DFT results

Compound & Symmetry & Case & Functional & Volume [Å³/atom] & observed \\
\hline
Sc3GaO6 & R3, #146 & - & MACE-MPA-0 (machine-learned potential) & 11.5 & - \\
TiSiC2 & P63mc, #186 & - & DFT-PBE & 11.8 & - \\
α-Sn & Fd-3m & - & PET-OMAD-S (machine-learned potential) & 34.8 & volume = 34.19 Å³/atom (diffraction) \\
KO4Cl & F-43m, #216 & at p = 4.5 GPa & DFT-PBE & 15.5 & KO4Cl (F-43m) at ambient pressure: volume = 17.37 Å³/atom (diffraction) \\
Sn2Ge5Si & C2, #5 & - & DFT-PBEsol & 25.1 & - \\
Hg & P6/mmm & -1.6% uniaxial strain along [0001] & DFT-PBE & 29.2 & unstrained Hg (P21/c): volume = 45.13 Å³/atom (diffraction) \\
CsCl-type ZnSc & - & - & PET-OMat-S (machine-learned potential) & 18.9 & volume = 18.80 Å³/atom (diffraction) \\
CuAu-I ordered InGaAs2 & P-4m2, #115 & - & DFT-PBE & 26.6 & - \\
In5GaAlN7 & R3m, #160 & ε_biax = -2.4% in the (0001) plane & MACE-MPA-0 (machine-learned potential) & 14.2 & - \\
Cd4S2SeTe & Cm, #8 & ε_biax = -2% in the (001) plane & Stillinger-Weber (force field) & 26.9 & - \\
BeAu & Pm-3m, #221 & - & DFT-r2SCAN & 12.8 & BeAu (P213): volume = 12.71 Å³/atom (diffraction) \\
B1 yttrium monosulfide & - & - & DFT-r2SCAN & 21.1 & volume = 20.65 Å³/atom (diffraction) \\
Hg4SSeTe2 & P3m1, #156 & - & DFT-r2SCAN & 31.7 & - \\
Cs2VOF5 & Cmcm & - & PBE+U & 21.6 & - \\
LiAg2Al & P4/mmm, #123 & ε_biax = +1.5% in the (001) plane & BLYP & 17.4 & unstrained LiAg2Al (Fm-3m): volume = 15.74 Å³/atom (diffraction) \\
3R-molybdenum(IV) sulfide & R3m, #160 & uniaxial [11-20] strain of +0.8% & DFT (LDA) & 16.9 & unstrained MoS2 (R3m): volume = 17.73 Å³/atom (diffraction) \\
TaMoC2 & P4/mmm, #123 & - & DFT-r2SCAN & 10.8 & - \\
CeYCo4Si4 & C2/m, #12 & ε_biax = -1% in the (001) plane & DFT (LDA) & 14.0 & - \\
SnSi2O6 & C222, #21 & - & PET-OMAD-S (machine-learned potential) & 16.2 & - \\
Cd7SSe3Te3 & Cm & - & PET-OMat-S (machine-learned potential) & 25.8 & - \\
Ca2ZrTiO6 & P4/mmm, #123 & - & DFT-PBE & 13.0 & - \\
ZB gallium(III) arsenide & - & ε_biax = +1.2% in the (110) plane & DFT (LDA) & 22.7 & unstrained GaAs (F-43m): volume = 22.59 Å³/atom (diffraction) \\
InAl2N3 & Cmc21, #36 & ε_biax = -2% in the (001) plane & DFT-PBE & 11.8 & - \\
β-brass (CuZn) & - & - & PET-OMat-S (machine-learned potential) & 13.0 & volume = 12.77 Å³/atom (diffraction) \\
In2GaAl2N5 & R3m, #160 & ε_biax = -2.4% in the (0001) plane & DFT-PBEsol & 12.1 & - \\
In3NP2 & Pm & -1.6% biaxial strain in the (001) plane & PET-OMat-S (machine-learned potential) & 22.0 & - \\
15R-ZnS & R3m & -1.2% uniaxial strain along [11-20] & PET-OMat-S (machine-learned potential) & 20.1 & unstrained ZnS (15-layer polytype, R3m): volume = 19.85 Å³/atom (diffraction) \\
TaMoSe3Te & P3m1, #156 & - & r²SCAN+rVV10 & 22.7 & - \\
La2ScAlO6 & P4/mmm, #123 & - & DFT (LDA) & 11.6 & - \\
MnPtS4 & P2/m, #10 & - & DFT (LDA) & 16.1 & - \\
TaWCo6 & P-6m2, #187 & ε_biax = +2% in the (10-10) plane & EAM (force field) & 12.3 & - \\
In2GaSb2As & Cm, #8 & - & revPBE+D3(BJ) & 30.4 & - \\